Calculated properties

crystal; space group; system; functional; atomic volume [Å³ per atom]; experiment
RuSe₂; C2/m; -; rVV10; 21.0; RuSe2 (Pa-3): volume = 17.41 Å³/atom (diffraction)
HfTiNb8; Cmmm; +3% biaxial strain in the (010) plane; DFT-PBEsol; 18.0; -